fluorite-type Al2Cu (Fm-3m), Mn substituting for Cu, 1 in 8
functional: DFT-PBEsol
mean density of states in a window of roughly ±0.4 eV centred on E_F: 0.374 states/eV per atom
spin polarisation in the vicinity of the Fermi level: -1.78 %
total spin magnetic moment of the cell: 1.682 μ_B
largest local spin magnetic moment μ_spin: 1.656 μ_B

Ge2MoSiO6, two-dimensional (2D) nanosheet
functional: rVV10
workfunction: 4.2 eV

ZrWS3Se (P3m1), neutral W vacancy, 24-atom cell, from the pure elements
functional: rev-vdW-DF2
defect formation energy: 5.5 eV

bromargyrite (silver(I) bromide), (001) slab, 8.8 Å thick film
functional: DFT-PBE
average nearest-neighbor distance: 2.880 Å
film thickness measured between the outermost atomic centers: 5.966 Å
minimum nearest-neighbour distance: 2.836 Å

Bi2Br5Cl, two-dimensional (2D) nanosheet
functional: DFT-r2SCAN
remark: doubtful
electron affinity (EA): 4.2 eV

tetragonal sodium niobium oxide (P4/mbm)
functional: PET-OMAD-S (machine-learned potential)
atomic volume: 12 A^3/atom
lab value: NaNbO3 (Pbcm): volume 11.89 Å³/atom (diffraction)

triclinic Al2In4P2As3Sb (P1)
functional: PET-MAD-S 1.6 (machine-learned potential)
longitudinal acoustic velocity (polycrystalline average): 4.565 km/s
shear sound speed (polycrystalline): 2.500 km/s
θ_D^el: 278.4 K

tetragonal K3Ta2NbO9 (P4/mmm), neutral oxygen vacancy (V_O) (site 1 of 4), 30-atom supercell, referenced to the pure elements
functional: DFT-PBEsol
defect formation energy: 6.1 eV

hexagonal vanadium disilicide, (0001) slab, 8.4 Å thick film
functional: DFT-PBEsol
magnetic moment: 0.2 μ_B/atom

tetragonal MgSnS2 (P4/mmm), (110) slab, 11.2 Å thick film
functional: DFT (LDA)
remark: doubtful: it includes the strain energy of another functional's geometry
specific surface energy: 0.4 J m-2

titania (TiO2), (001)-oriented film, thickness: approx. 9 Å
functional: DFT-PBE
electron affinity (EA): 3.9 eV

In5P2As2Sb (Cm), neutral P-on-As antisite (site 2 of 2), 30-atom cell, from the pure elements
functional: DFT (LDA)
defect formation energy: 0.0 eV

monoclinic In3Ga2P4As (Cm), tellurium atom occupying a phosphorus lattice site (Te_P) (site 2 of 4), 1 in every 12 substituted
functional: DFT-PBE
theoretical highest occupied to lowest unoccupied eigenvalue gap: 0.000 eV

rock salt yttrium monosulfide (Fm-3m), (001) slab, 13.8 Å thick film
functional: LDA (VWN)
mean density of states in a window of roughly ±0.2 eV centred on E_F: 0.417 states/eV per atom

orthorhombic Mg4ZnO5 (Immm), fluorine atom occupying an oxygen lattice site (F_O) (site 1 of 3), 1 in every 25 substituted
functional: DFT-PBEsol
theoretical widest DOS gap near the Fermi level E_F: 2.916 eV
theoretical highest occupied to lowest unoccupied eigenvalue gap: 0.000 eV

γ-Cu5Zn8, neutral zinc vacancy (V_Zn) (12-fold site), periodic cell with 26 atoms
functional: DFT-PBE
remark: doubtful: the average over energy may be far from the value at the Fermi level itself, and can even change the other way
mean density of states in a window of roughly ±0.4 eV centred on E_F: 0.262 states/eV per atom